Calculated properties

In experiments on Sb2O5 (phase not stated), the refractive index is 2 (mean index).
Task: estimate the r²SCAN+D3(BJ)-ATM result for Sb$_2$O$_5$ (space group Fdd2, No. 43).
Answer: relative permittivity ε$_r$ (electronic contribution, averaged over directions) 3.903 and polarization-averaged long-wavelength refractive index 1.976

Q: What does DFT-PBEsol give for Ti$_3$PtN (space group Pm-3m, No. 221)?
A: The K$_0$ is 219 GPa.

Q: What does PBEsol+D3(BJ) give for ordered BBr$_{0.5}$I$_{2.5}$ (space group Pm, No. 6)?
A: The atomic volume is 32.8 Å3/atom.

Experimentally, Mg0.5Zn0.5O (alloy) has a band gap of 4.5 eV (film, metastable solid solution).
Q: What does B3LYP give for ordered Mg$_{0.5}$Zn$_{0.5}$O (space group P4/mmm, No. 123) (uniaxial strain ε = -3% along [110])?
A: The theoretical electronic band gap is 3.87 eV.

Task: estimate the DFT-PBEsol result for MgZr3P (space group Pm-3m).
Answer: density of electronic states g(E) within roughly 0.2 eV on either side of the Fermi level 0.665 states/eV per atom, G$_H$ 54.05 GPa, Hill-averaged Young's modulus 137.5 GPa, second-order elastic constant C$_{11}$ 247.5 GPa, second-order elastic constant C$_{12}$ 27.00 GPa and second-order elastic constant C$_{44}$ 32.06 GPa

Q: What does PET-OMat-S (machine-learned potential) give for ZnO (space group P3m1, No. 156)?
A: The lowest optical phonon frequency at Γ (imaginary shown as negative) is 58.50 1/cm.

Task: estimate the PET-OMat-S (machine-learned potential) result for In$_3$BiPt (space group Cm, No. 8) (remark: doubtful: the cell and its end members may not have kept one structure).
Answer: mixing energy relative to In$_3$Bi$_2$ and In$_3$Pt$_2$ in the P-3m1 structure -2.697 meV atom⁻¹

Experimentally, BaMg2Ge2 (I4/mmm) has a volume of 24.71 Å³/atom (diffraction).
Task: estimate the DFT-PBEsol result for BaMg$_2$Ge$_2$ (space group I4/mmm, No. 139).
Answer: atomic volume 24.2 Å3/atom

Q: What does r²SCAN+rVV10 give for ordered Sc$_{0.8}$Ga$_{0.2}$N (space group I4/m, No. 87)?
A: The ΔH$_f$ is -1.82 eV atom⁻¹.

Task: estimate the N12 result for Al$_2$NP (space group R3m, No. 160).
Answer: G$_H$ 58.85 GPa, Hill-averaged Young's modulus 151.2 GPa, second-order elastic constant C$_{11}$ 181.8 GPa, second-order elastic constant C$_{12}$ 60.38 GPa, second-order elastic constant C$_{13}$ 76.44 GPa and second-order elastic constant C$_{33}$ 290.8 GPa

Q: What does DFT-r2SCAN give for Hf2NiAu (space group P4mm) (on the lattice of Ti2NiAu)?
A: The phonon-limited basal-plane resistivity at 300 K is 12.97 μΩ cm, the phonon resistivity ρ$_{ph}$ parallel to c at T = 300 K is 14.00 μΩ cm, the EPC constant λ is 0.251 and the conduction-electron mean free path at 300 K is 9.738 nm.

Q: What does PBEsol+U give for rhombohedral BiFeO$_3$ (space group R3c, No. 161) (uniaxial strain ε = -1% along [0001])?
A: The theoretical E$_g$^dir is 2.541 eV.

As measured, unstrained InAs0.4Sb0.6 (alloy, F-43m) has an optical gap of 0.1 eV (298 K, approximate composition of gap minimum; may be raised by Moss-Burstein shift, optical absorption).
Task: estimate the HISS result for ordered InAs$_{0.4}$Sb$_{0.6}$ (space group Imm2, No. 44) ((001) plane strained biaxially by -4.5%, remaining dimensions unchanged).
Answer: theoretical electronic band gap 0.83 eV

Q: What does WC give for ordered Mg$_{0.25}$Cd$_{0.75}$Se$_{0.5}$S$_{0.5}$ (space group Cmm2, No. 35) (remark: doubtful: it includes the strain energy of another functional's geometry)?
A: The mixing energy relative to MgCd$_3$S$_4$ and MgCd$_3$Se$_4$ in the P-43m structure is 5.793 meV atom⁻¹.

Task: estimate the DSH+SOC result for BeCdZn$_2$Te$_4$ (space group R3m, No. 160).
Answer: theoretical electronic band gap 2.09 eV

Q: What does MACE-MPA-0 (machine-learned potential) give for Lu$_3$ScB$_8$ (space group P6/mmm, No. 191) (-1% equibiaxial strain in (11-20))?
A: The elastic strain energy is 3.342 meV atom⁻¹ and the average in-plane stress (σ$_{xx}$ + σ$_{yy}$)/2 (tensile > 0) is -5.082 GPa.

Task: estimate the DFT-r2SCAN result for ordered Ba$_{0.5}$Sr$_{0.5}$HfO$_3$ (space group R3, No. 146) (+2.25% shear, axes [0001] and [11-20]).
Answer: elastic strain energy 1.077 meV atom⁻¹ and shear stress τ 0.996 GPa

Task: estimate the DFT-HSE06 result for C49 TiSi2 (space group Cmcm).
Answer: density of electronic states g(E) within roughly 0.2 eV on either side of the Fermi level 0.194 states/eV per atom

Q: What does DFT-PBEsol give for ordered Rb$_{0.5}$Cs$_{0.25}$K$_{0.25}$AgTe (space group C2/m, No. 12)?
A: The hole conductivity effective mass (directional harmonic mean) is 0.116 m_e, the G$_H$ is 15.04 GPa, the Hill-averaged Young's modulus is 38.04 GPa, the largest normal-mode wavenumber at the simulation cell's Brillouin-zone center is 153.4 1/cm, the mixing energy relative to RbKAg$_2$Te$_2$ and RbCsAg$_2$Te$_2$ in the P-3m1 structure is 6.693 meV atom⁻¹ and the Hill-averaged Poisson ratio is 0.265.

Q: What does DFT-HSE06 give for ordered Mg$_{0.75}$Zn$_{0.25}$Se$_{0.75}$Te$_{0.25}$ (space group Pm, No. 6)?
A: The ΔH$_f$ is -1.19 eV atom⁻¹.

Task: estimate the PBEsol+DMFT result for YMoGe (space group P4/nmm, No. 129).
Answer: largest persistent d-electron local moment in the paramagnet 0.098 Bohr magnetons, largest instantaneous d-shell moment m$_{inst}$ 1.754 Bohr magnetons and quasiparticle mass enhancement 1.040

Experimentally, InAgSe2 (I-42d) has a formation enthalpy of -241.8 kJ/mol, or -0.6265 eV/atom.
Task: estimate the PET-OMat-S (machine-learned potential) result for InAgSe$_2$ (space group P2/m, No. 10).
Answer: ΔH$_f$ -0.34 eV atom⁻¹

Task: estimate the TASK result for CsPbBr$_3$ (space group R-3c, No. 167) ((0001) plane strained biaxially by +3%, remaining dimensions unchanged).
Answer: theoretical electronic band gap 3.48 eV

Task: estimate the PET-MAD-S 1.6 (machine-learned potential) result for zinc-blende CdSe (space group F-43m) (-1% biaxial strain in the (110) plane).
Answer: elastic strain energy 1.387 meV atom⁻¹ and average in-plane stress (σ$_{xx}$ + σ$_{yy}$)/2 (tensile > 0) -0.754 GPa

Task: estimate the DFT-r2SCAN result for Ti5Co (space group Cmmm).
Answer: density of electronic states g(E) within roughly 0.2 eV on either side of the Fermi level 1.183 states/eV per atom

Q: What does DFT-r2SCAN give for Ca$_4$N$_2$HCl (space group R-3m, No. 166)?
A: The electron band mass is 0.81 m_e.

Task: estimate the MACE-MPA-0 (machine-learned potential) result for SnGe3STe3 (space group Pm).
Answer: K$_0$ 31 GPa

Task: estimate the optB88-vdW result for GaAl7N4As4 (space group R3m) (on the lattice of GaAl7N4P4).
Answer: density of electronic states g(E) within roughly 0.4 eV on either side of the Fermi level 0.110 states/eV per atom

Task: estimate the DFT-PBEsol result for Ba$_2$N$_2$Cl (space group C2/c, No. 15) (remark: without LO-TO splitting).
Answer: highest optical phonon frequency at Γ 1318 1/cm

Q: What does PET-MAD-S 1.6 (machine-learned potential) give for W$_2$TiSi$_2$C$_5$ (space group R3m, No. 160) (ε = +3% along [0001], all other strain components zero) (remark: without LO-TO splitting)?
A: The highest optical phonon frequency at Γ is 740 1/cm.

Q: What does DFT-PBEsol give for HfThI$_8$ (space group I-4m2, No. 119)?
A: The static dielectric constant is 13.7.

Q: What does rVV10 give for ordered CdCl$_{1.5}$Br$_{0.5}$ (space group Pmm2, No. 25)?
A: The atomic volume is 26.9 Å3/atom.